Computed values

crystal & symmetry & system & experiment & functional & remark & result \\
\hline
FeSb2 & Pnnm & (001) slab, 6.2 Å thick & - & r2SCAN & doubtful: it includes the strain energy of another functional's geometry & surface formation energy 1.2 J m⁻² \\
ordered Sn0.5Ge0.5 & R-3m & (11-20) slab, H-passivated thin film, t = 4.4 Å & - & r2SCAN & - & valence band maximum below the vacuum level 5.1 eV \\
CdGePAs & R3m & (11-20) slab, 10.2 Å thick & - & PBEsol & doubtful: the gap is so narrow that the bands may be crossed or inverted & theoretical band gap 0.1 eV \\
CsCl & - & (001) slab, thickness ≈ 11 Å & - & PBE & - & valence band maximum below the vacuum level 5.8 eV \\
Cs2YAgCl6 & Fm-3m & copper-on-silver substitution (CuAg), 1 of 4 replaced & - & PET-OMAD-S (machine-learned potential) & - & ΔE_sub 0.3 eV \\
YBiGa2O6 & R3 & neutral oxygen self-interstitial (O_i), 30-atom host supercell & - & HSE06@PBE & - & theoretical largest gap near EF 4.270 eV; theoretical gap between the highest occupied and lowest unoccupied levels 4.270 eV \\
ordered Hf0.5Ti0.5Si & P21/m & (010) slab, 5.5 Å thick & - & LDA & - & WF 4.2 eV \\
BaRu2P2 & I4/mmm & (101) slab, 11.4 Å thick & - & PBEsol & - & DOS within ~0.2 eV of EF 0.546 states/eV per atom \\
Ni4AgZn5 & P4/mmm & iron-on-nickel substitution (FeNi) (site 2 of 2), dopant: Fe, 12.5% & - & PBE & - & lattice parameter a 2.752 angstrom; unit-cell parameter c 17.16 angstrom; ⟨dNN⟩ (dopant site, 12-fold coordination) 2.619 angstrom; lattice volume change on a per-atom basis 0.533 % \\
In2AlP2Sb & Imm2 & - & - & PW91 & - & mh* (harmonic average over directions) 0.107 m0 \\
HfSe2 & - & isolated sheet & - & PBEsol & - & valence band maximum below the vacuum level 5.6 eV \\
orthorhombic PtGe & - & - & a = 5.719, b = 3.697, c = 6.084 Å (diffraction, on the paper's own axes) & PBEsol & - & lattice parameter a 5.741 angstrom; lattice constant b 3.696 angstrom; unit-cell parameter c 6.099 angstrom; volumetric mass density 13.74 g/cm^3; average nearest-neighbor distance ⟨dNN⟩ 2.488 angstrom; average nearest-neighbor distance around Pt (CN = 10) 2.736 angstrom \\
GeSe2 & C2/c & - & GeSe2 (amorphous, glass): optical gap 2.24 eV (approximate) & PBE+D3(BJ) & doubtful: it relaxed to a cell whose proportions differ from the given one's by over 8% & theoretical band gap 0.8 eV \\
K2TaNbO6 & Pm & neutral vacancy on the oxygen sublattice (VO) (site 5 of 5), 30-atom host supercell & undoped KTa0.5Nb0.5O3 (alloy): band gap 3.6 eV & BLYP & - & theoretical largest gap near EF 1.836 eV; theoretical gap between the highest occupied and lowest unoccupied levels 0.000 eV \\
HfTi2Nb2C2N3 & Imm2 & - & - & PET-OMat-S (machine-learned potential) & - & average volume per atom 11 Å³/atom \\
ordered ZnSe0.4Te0.6 & R3m & (11-20) slab, 8.4 Å thick & - & PET-MAD-S 1.6+D3(BJ) (machine-learned potential) & - & surface formation energy 0.5 J m⁻² \\
ordered Si0.5Ge0.5 & P3m1 & (11-20) slab, H-passivated thin film, t = 7.9 Å & - & LDA & - & electron affinity (EA) 3.5 eV \\
FePtPd2Ni2 & C2 & - & - & PBE & - & total magnetic moment per atom 0.9 μ_B/atom \\
Pt & Fm-3m & neutral H interstitial, 27-atom cell & - & PBEsol & doubtful: the result may have an error that comes from the set-up or the analysis & DOS within ~0.4 eV of EF 1.414 states/eV per atom \\
MgTiN2 & Pnma & carbon-on-nitrogen substitution (CN) (next to 2 Mg and 3 Ti), 1 of 16 replaced & - & PBE & - & theoretical largest gap near EF 0.449 eV; theoretical gap between the highest occupied and lowest unoccupied levels 0.000 eV \\
Ti4VCN4 & R3m & - & - & PBE & - & DOS within ~0.4 eV of EF 0.468 states/eV per atom \\
Ti2CoAl3 & Pmm2 & - & - & r2SCAN & - & DOS within ~0.4 eV of EF 0.624 states/eV per atom; spin polarisation near the Fermi level -2.80 %; largest on-site spin moment 1.341 Bohr magnetons \\
HfTa2WO8 & P-1 & - & - & optB88-vdW & - & average volume per atom 12 Å³/atom \\
Al3PAs2 & P3m1 & (11-20) surface, 4.0 Å film & - & SevenNet-l3i5 (machine-learned potential) & - & surface formation energy 0.6 J m⁻² \\